Simulation summary

formula & space group & case & method & V/N [Å³/atom] & measured \\
\hline
Si3CON2 & Pmc21 & - & r2SCAN meta-GGA & 10.8 & - \\
Ba-Tl-Pb compound BaTl$_2$Pb & P4/mmm, tetragonal & spin-paired calculation & r2SCAN+rVV10 & 32.1 & - \\
Rb$_4$PtC$_{16}$Cl$_6$ & Cm, monoclinic & - & r2SCAN+rVV10 & 18.3 & - \\
dreyerite (BVO) & - & - & DFT (PBE) & 14.8 & volume 14.63 Å³/atom (diffraction) \\
V2O3F2 & Cmmm & - & r2SCAN+rVV10 & 11.9 & - \\
Ti5Al2C3 & R-3m & - & r2SCAN meta-GGA & 13.2 & - \\
FeAlO3 & Pna21 & - & r2SCAN meta-GGA & 9.8 & volume 9.85 Å³/atom (298 K, diffraction) \\
YIr$_2$Si$_2$ (yttrium iridium silicide) & P4/nmm, tetragonal & - & DFT (PBE) & 16.8 & volume 16.12 Å³/atom (293 K, diffraction) \\
CaIn$_2$P$_2$ (calcium indium phosphide) & P6$_3$/mmc, hexagonal & - & r2SCAN+rVV10 & 24.5 & volume 24.39 Å³/atom (90 K, diffraction) \\
LiHgAs & P63mc & - & r2SCAN meta-GGA & 20.7 & - \\
sodium calcium orthosilicate & P2$_1$/m, monoclinic & - & r2SCAN meta-GGA & 12.4 & Na2CaSiO4 (P213): volume 13.08 Å³/atom (diffraction) \\
(C$_2$H$_3$N$_3$)$_2$(I$_2$) & P-1, triclinic & - & r2SCAN+D4 & 13.8 & - \\
Fr$_2$SiS$_3$ & C2/m, monoclinic & - & r2SCANh & 36.4 & - \\
Fe-Al compound Fe$_3$Al$_8$ & C2/c, monoclinic & - & r2SCAN meta-GGA & 13.5 & - \\
Sr$_4$FeRuO$_8$ (strontium iron ruthenium oxide) & P4/mmm, tetragonal & - & r2SCAN meta-GGA & 13.4 & - \\
H$_2$SeO$_3$ & P-1, triclinic & - & r2SCAN+rVV10 & 11.4 & - \\
jalpaite (Ag$_3$CuS$_2$) & - & - & r2SCAN meta-GGA & 18.3 & volume 18.41 Å³/atom (diffraction) \\
MnB2O4 & P21 & - & r2SCAN+U & 8.8 & - \\
Mn3Co6Sn2As & Cmmm & - & r2SCAN meta-GGA & 12.7 & - \\
La-Ag compound LaAg & Cmcm, orthorhombic & - & r2SCAN meta-GGA & 28.7 & LaAg (Pm-3m): volume 26.58 Å³/atom (diffraction) \\
NaTaSe$_2$ (sodium tantalum selenide) & P6$_3$/mmc, hexagonal & - & r2SCAN meta-GGA & 20.2 & - \\
Nb$_3$C$_2$N & P6$_3$/mcm, hexagonal & - & r2SCAN meta-GGA & 11.0 & - \\
SrReN3 & R3m & - & r2SCAN meta-GGA & 13.0 & - \\
MnFe$_2$B$_4$ (manganese iron boride) & Immm, orthorhombic & - & r2SCAN meta-GGA & 7.9 & - \\
Cs3W5S10F3 & C2 & - & r2SCAN+rVV10 & 21.2 & - \\
La$_4$LuS$_4$Cl & I4/m, tetragonal & - & r2SCAN meta-GGA & 24.3 & - \\
ferric oxyhydroxide & Cc, monoclinic & - & r2SCAN+U & 13.1 & FeO(OH) (Cmc21): volume 9.31 Å³/atom (diffraction) \\
Mn$_4$Mo$_3$O$_{13}$ (manganese molybdenum oxide) & R3, rhombohedral & - & r2SCAN+U & 29.1 & - \\
Sr$_2$TaN$_3$ (strontium tantalum nitride) & Cmc2$_1$, orthorhombic & - & r2SCAN meta-GGA & 18.8 & Sr2TaN3 (C2/c): volume 17.68 Å³/atom (diffraction) \\
K6Po2Te & I4/mmm & no spin & r2SCAN+rVV10 & 46.5 & - \\
K4LiAlS4 & I222 & - & DFT (PBE) & 26.7 & - \\
LiMgPtP (lithium magnesium platinum phosphide) & F-43m, cubic & - & r2SCAN meta-GGA & 14.2 & - \\